First-principles data

formula	space group	functional	remark	result	experimental value
WBO4	I41/a	r2SCAN+U	-	maximum local magnetic moment 0.53 Bohr magnetons; saturation magnetisation μ_0M_s 0.00 T; min(E$_{non}$-FM) − E$_{FM}$ -7 meV per magnetic atom	-
FeCrTe$_5$	Pnnm	r2SCAN+rVV10	-	maximum local magnetic moment 3.25 Bohr magnetons; saturation magnetisation μ_0M_s 0.39 T; modulus of the electron spin polarization P(E$_F$) 8 %; min(E$_{non}$-FM) − E$_{FM}$ 7 meV per magnetic atom	-
CoAlCrO$_4$	Imma	r2SCAN+U	-	maximum local magnetic moment 2.49 Bohr magnetons; saturation magnetisation μ_0M_s 0.00 T; min(E$_{non}$-FM) − E$_{FM}$ -37 meV per magnetic atom	-
Cu$_2$VO$_5$	P2$_1$/c	DFT-r2SCAN	-	maximum local magnetic moment 0.97 Bohr magnetons; saturation magnetisation μ_0M_s 0.00 T; min(E$_{non}$-FM) − E$_{FM}$ -26 meV per magnetic atom	-
Ti$_3$Tc$_2$O$_{10}$	I4$_1$md	r2SCAN+U	-	maximum local magnetic moment 1.64 Bohr magnetons; saturation magnetisation μ_0M_s 0.00 T	-
Ni$_2$InAlO$_5$	P2$_1$	r2SCAN+U	-	maximum local magnetic moment 1.71 Bohr magnetons; saturation magnetisation μ_0M_s 0.06 T; min(E$_{non}$-FM) − E$_{FM}$ -49 meV per magnetic atom	-
MoMn$_4$C$_2$	C2/c	DFT-r2SCAN	-	maximum local magnetic moment 3.22 Bohr magnetons; saturation magnetisation μ_0M_s 0.15 T; modulus of the electron spin polarization P(E$_F$) 10 %; min(E$_{non}$-FM) − E$_{FM}$ -67 meV per magnetic atom	-
CaFeIn$_3$O$_4$	Cm	DFT-r2SCAN	-	maximum local magnetic moment 2.91 Bohr magnetons; modulus of the electron spin polarization P(E$_F$) 21 %	-
SrTaSO$_7$	P$\bar{1}$	DFT-r2SCAN	-	maximum local magnetic moment 0.56 Bohr magnetons; saturation magnetisation μ_0M_s 0.00 T; min(E$_{non}$-FM) − E$_{FM}$ -6 meV per magnetic atom	-
Nb$_{10}$V$_{14}$InSn$_7$H$_2$	Cmmm	DFT-r2SCAN	-	maximum local magnetic moment 1.69 Bohr magnetons; saturation magnetisation μ_0M_s 0.00 T; modulus of the electron spin polarization P(E$_F$) 0.00 %	-
monoclinic CuO	C2/c	DFT-HSE06	-	maximum local magnetic moment 0.70 Bohr magnetons; saturation magnetisation μ_0M_s 0.00 T	ordered moment 0.64 μB (for Cu)
NiTi$_6$N$_7$	I4/mmm	DFT-r2SCAN	-	maximum local magnetic moment 1.34 Bohr magnetons; saturation magnetisation μ_0M_s 0.00 T; modulus of the electron spin polarization P(E$_F$) 0.00 %; min(E$_{non}$-FM) − E$_{FM}$ -219 meV per magnetic atom	-
ScNbFe$_2$SiP	P4/nmm	DFT-r2SCAN	-	maximum local magnetic moment 2.54 Bohr magnetons; saturation magnetisation μ_0M_s 0.00 T; modulus of the electron spin polarization P(E$_F$) 0.00 %; min(E$_{non}$-FM) − E$_{FM}$ -5 meV per magnetic atom	-
Zr$_2$VSi	P4/nmm	DFT-r2SCAN	the magnetic order is undecided	maximum local magnetic moment 0.34 Bohr magnetons; saturation magnetisation μ_0M_s 0.00 T; modulus of the electron spin polarization P(E$_F$) 0.00 %; min(E$_{non}$-FM) − E$_{FM}$ 0.0 meV per magnetic atom	-
NiTiSiO5	P21/c	r2SCAN+U	-	maximum local magnetic moment 1.65 Bohr magnetons; saturation magnetisation μ_0M_s 0.00 T; min(E$_{non}$-FM) − E$_{FM}$ -2 meV per magnetic atom	-
SrCa$_2$In$_2$N$_4$	P2$_1$/m	DFT-HSE06	-	maximum local magnetic moment 0.28 Bohr magnetons; saturation magnetisation μ_0M_s 0.00 T	-